First-principles data

At the DD-r²SCANH with spin-orbit coupling level, BaSrO2 in R-3m shows a smallest vertical gap relative to the band gap Eg, both from DD-r2SCANH of 0.00 eV.
At the DFT (r2SCAN) level, Cs6TlPb8 in R-3 shows a plasma frequency anisotropy ωp,max/ωp,mid of 12.0.
At the scattering in proportion to the density of states in r²SCAN with spin-orbit coupling level, Pt2TeI2 in I-4m2 (temperature: 300, doping: 19) shows a thermopower at n = 10¹⁹ cm⁻³ and T = 300 K with a scattering rate proportional to the density of states of -188 uV/K and a Seebeck coefficient at 300 K and a hole concentration of 10¹⁹ cm⁻³ (scattering rate proportional to the DOS) of 422 uV/K.
At the DFT (r2SCAN) level, Gd3MgH8 in Pm-3m shows a highest Γ-point phonon frequency without LO–TO splitting of 1187 cm-1, a minimum optical vibrational frequency of 116 cm-1 and an in-phase vibration frequency of H and its periodic replicas of 983 cm-1.
According to r²SCAN+rVV10, TmAg2AsS4 in P2 (remark: 4f moments left out) has a magnetization M of 0.00 μB/atom.
At the DFT (r2SCAN) level, LiYSe2 in Cm shows a magnetization M of 0.00 μB/atom.
At the r²SCAN, on the structure from r²SCAN, of the electrons alone, at long wavelengths level, BaTeO3 in R3m shows a r2SCAN refractive index of 2.113 and a r2SCAN birefringence of 0.115.
As measured, BiB3O6 (C2) has a highest zone-centre phonon of 1484 cm⁻¹ (single crystal, 300 K, polarized infrared reflectivity). According to DFT (r2SCAN), BiB3O6 in R3 (remark: without LO-TO splitting) has a maximum zone-center phonon frequency (no LO-TO splitting) of 1461 cm-1.
According to G₀W₀@r²SCAN, TlZnMoO4(OH) in Pnma (start: r²SCAN) has a lowest direct r2SCAN+G0W0 bandgap of 4.94 eV and an energy difference between the lowest direct and fundamental quasiparticle gaps (G₀W₀, r²SCAN starting point) of 0.00 eV.
At the G₀W₀@r²SCAN level, RhOF in F-43m shows a lowest direct r2SCAN+G0W0 bandgap of 3.26 eV and an energy difference between the lowest direct and fundamental quasiparticle gaps (G₀W₀, r²SCAN starting point) of 0.00 eV.
At the PBEsol, quasi-harmonic to first order level, ThCuPO in P4/nmm shows a linear thermal expansivity α averaged from 300 K to 1000 K using the PBEsol functional of 10.4 10⁻⁶/K, an average linear thermal expansion coefficient at 300 K (PBEsol) of 9.7 10⁻⁶/K and an average Grüneisen parameter at 300 K (PBEsol) of 1.81.
According to DFT (PBEsol), La2Ni2In in Cmmm has an ω_log of 9.3 meV, a London magnetic penetration depth of the defect-free crystal of 65 nm, a ξ0 (clean limit) of 329 nm, a spread of SC gap Δ(k) over the FS of 51 % and a λep⟨(ħω)²⟩ of 69 meV².